Computed values

HSE06 predicts that ordered In₀.₅Al₀.₅BP₂ (Pmm2, orthorhombic) (P = 2.5 GPa) has a volume of 16.4 Å³ per atom. vdW-DF2 predicts that Ca₂CrMoO₈ (I4̄m2, tetragonal) has a volume of 15.2 Å³ per atom. GGA-PBEsol predicts that BeCd₃S₄ (P4̄3m, cubic) has a volume of 21.6 Å³ per atom. r²SCAN predicts that NaMoTl₂F₆ (Fm3̄m, cubic) (+1% (111) biaxial strain) has a volume of 16.1 Å³ per atom. In the lab, unstrained NaMoTl2F6 (Fm-3m) shows a volume of 16.17 Å³/atom (diffraction). HSE06 gives Na3ClBr2 (P-3m1) a volume of 25.4 Å³ per atom. r²SCAN+rVV10 gives Ba3Sb2O8 (R-3m) (+1.2% biaxial strain in the (0001) plane) a volume of 17.5 Å³ per atom. GGA-PBEsol gives cubic aluminum nitride (F4̄3m, cubic) ([111] axis strained uniaxially by -1.5%) a volume of 10.4 Å³ per atom. As measured, unstrained AlN (P63mc) has a volume of 10.43 Å³/atom (diffraction). MACE-MPA-0 (machine-learned potential) gives Cs3Tl2InO6 (C2/m) a volume of 18.6 Å³ per atom. LDA gives TaNbAu (P4/nmm) a volume of 17.0 Å³ per atom. HSE06 predicts that Ir₃Zn (Cmmm, orthorhombic) has a volume of 13.9 Å³ per atom. HSE06 predicts that ordered Sc₃Si₀.₅Ge₀.₅C (Fm3̄m, cubic) (-0.8% (001) biaxial strain) has a volume of 17.0 Å³ per atom. r²SCAN gives CaPdAl (P4/nmm, tetragonal) a volume of 21.4 Å³ per atom. MS0 gives FrICl₂ (R3̄m, rhombohedral) a volume of 38.4 Å³ per atom. HSE06 predicts that Ir₂CuTa (Fm3̄m, cubic) has a volume of 14.4 Å³ per atom. r²SCAN predicts that PbCu₂O₃ (P2/m, monoclinic) has a volume of 13.7 Å³ per atom. optPBE-vdW gives ordered Ga₀.₅Al₀.₅As₀.₂₅P₀.₇₅ (P3m1, trigonal) a volume of 21.7 Å³ per atom. LDA gives YAg (Pm-3m) a volume of 22.1 Å³ per atom. In experiments on it, the volume is 23.70 Å³/atom (diffraction). mBEEF gives Mn₂CoGa (F4̄3m, cubic) (+3.6% (001) biaxial strain) a volume of 12.9 Å³ per atom. HSE06 gives Ba₂PtO₄ (Cmmm, orthorhombic) a volume of 19.2 Å³ per atom. SevenNet-0 (machine-learned potential) gives Ga₂NP (R3m, rhombohedral) (+1.5% (0001) biaxial strain) a volume of 16.8 Å³ per atom. SCAN gives CsScS₂ (P3̄m1, trigonal) a volume of 26.1 Å³ per atom. HSE06 gives KGeSb (P63mc) a volume of 32.2 Å³ per atom. GGA-PBEsol predicts that barium metatantalate (P4/mmm, tetragonal) has a volume of 14.1 Å³ per atom. LDA gives BaCaSn (Pnma, orthorhombic) a volume of 35.2 Å³ per atom.